First-principles data

Ca3SnSe4 (Pmmm)
functional: SCAN
hole eff. mass (directional harmonic avg.): 0.250 m_0

titanium tin sulfide (TiSn$_{2}$S$_{6}$), atomically thin sheet
functional: WC
E$_{vac}$ − E$_{CBM}$: 5.91 eV

orthorhombic AlIn$_{4}$P$_{2}$Sb$_{3}$ (Imm2, no. 44), (001) plane strained biaxially by +0.5%
functional: MACE-MPA-0 (machine-learned potential)
cell volume per atom: 30.6 A^3/atom

trigonal chromium titanium niobium nitride (CrTiNbN$_{3}$) (P3m1, no. 156), (11$\bar{2}$0) plane strained biaxially by -2%
functional: PBEsol
cell volume per atom: 9.2 A^3/atom

monoclinic Zr$_{2}$Hf$_{2}$S$_{7}$Se (Cm, no. 8)
functional: PBEsol
computed smallest direct gap: 0.222 eV

triclinic hafnium zirconium sulfide (HfZrS$_{4}$) (P$\bar{1}$, no. 2)
functional: r²SCAN+D3(BJ)
density ρ: 4.909 g/cm^3
average nearest-neighbor distance: 2.538 angstrom
a: 6.891 angstrom
cell parameter along the b axis: 7.296 angstrom
c: 11.27 angstrom

tetragonal platinum silver aluminum arsenide (Pt$_{2}$Ag$_{2}$AlAs) (P4mm, no. 99)
functional: PET-OMAD-S (machine-learned potential)
remark: without LO-TO splitting
ω$_{max}$(Γ): 335 1/cm

cubic InN
functional: PET-MAD-S 1.6 (machine-learned potential)
Hill-averaged shear modulus G$_{H}$: 52.99 GPa
Young's modulus E in the Hill approximation: 141.0 GPa
elastic tensor component C$_{11}$: 174.2 GPa
elastic tensor component C$_{12}$: 120.6 GPa
elastic tensor component C$_{44}$: 83.41 GPa
polycrystalline Poisson's ratio ν (Hill average): 0.330

In3AsSb2 (Imm2), -0.75% uniaxial strain along [100]
functional: PBEsol
cell volume per atom: 32.3 A^3/atom

cubic AuGaAl intermetallic (F$\bar{4}$3m, no. 216), +4.5% biaxial strain in (001), no Poisson relaxation
functional: PBEsol
DOS within ~0.2 eV of E$_{F}$: 0.329 states/eV per atom
mean carrier speed at the Fermi energy: 10.14 10⁵ m/s
total energy per atom referenced to zero strain: 44.70 meV/atom
average of the two in-plane principal stresses (tension taken as positive): 7.801 GPa

Ag2KInF6 (Fm-3m)
functional: PBE+D3(BJ)
computed smallest direct gap: 2.656 eV

MgSnN2 (R3m), on the lattice of MgGeN2
functional: PBEsol
lowest q = 0 optical phonon frequency ν$_{opt}$ (minus sign if imaginary): 68.49 1/cm

scheelite ZrGeO$_{4}$, (110) plane strained biaxially by +1.2%
functional: rigid-ion Morse (force field)
total energy per atom referenced to zero strain: 3.754 meV/atom
average of the two in-plane principal stresses (tension taken as positive): 4.689 GPa

orthorhombic Cr$_{2}$SeTe (Pmn2$_{1}$, no. 31)
functional: PBEsol
cell volume per atom: 19.3 A^3/atom

NbMnB (Fmmm)
functional: PBE
computed E$_{g}$: 0.00 eV

trigonal gallium aluminum nitride (GaAlN$_{2}$) (P3m1, no. 156), P3m1 atomic arrangement with 17% mixed pairs
functional: HSE06
computed E$_{g}$: 3.73 eV

hexagonal Co$_{3}$Pd intermetallic (P$\bar{6}$m2, no. 187)
functional: PBEsol
DOS within ~0.2 eV of E$_{F}$: 0.978 states/eV per atom
mean carrier speed at the Fermi energy: 3.042 10⁵ m/s
electron spin polarization in an energy window around E$_{F}$: -68.36 %
maximum spin magnetic moment on a single atom: 1.835 μ_B

orthorhombic magnesium cadmium zinc sulfide (MgCdZn$_{2}$S$_{4}$) (Amm2, no. 38)
functional: r2SCAN
computed E$_{g}$: 2.42 eV

rhombohedral tin zirconium oxide (SnZrO$_{3}$) (R3m, no. 160)
functional: r2SCAN
cell volume per atom: 14.7 A^3/atom

monoclinic cadmium hafnium oxide (CdHfO$_{3}$) (Cm, no. 8)
functional: RPBE
electron effective mass m*: 0.35 m_0

Ca3ZnO4 (Pmm2)
functional: PBEsol
remark: doubtful
hole eff. mass (directional harmonic avg.): 1.415 m_0

trigonal gallium aluminum nitride (GaAl$_{3}$N$_{4}$) (P3m1, no. 156), +3% biaxial strain in (0001), no Poisson relaxation
functional: GW (G₀W₀@PBE)
computed E$_{g}$: 4.33 eV
measured: Al0.75Ga0.25N (alloy, wurtzite, P63mc): band gap = 5.25 eV (film, 300 K, deep-UV photoluminescence)

tetragonal Fe$_{2}$CoNi intermetallic (P4/mmm, no. 123), (001) plane strained biaxially by -0.5%
functional: PW91
remark: doubtful
average of the two in-plane principal stresses (tension taken as positive): -0.528 GPa

CuSn (R-3m)
functional: PBE+SOC
DOS within ~0.2 eV of E$_{F}$: 0.352 states/eV per atom
mean carrier speed at the Fermi energy: 11.89 10⁵ m/s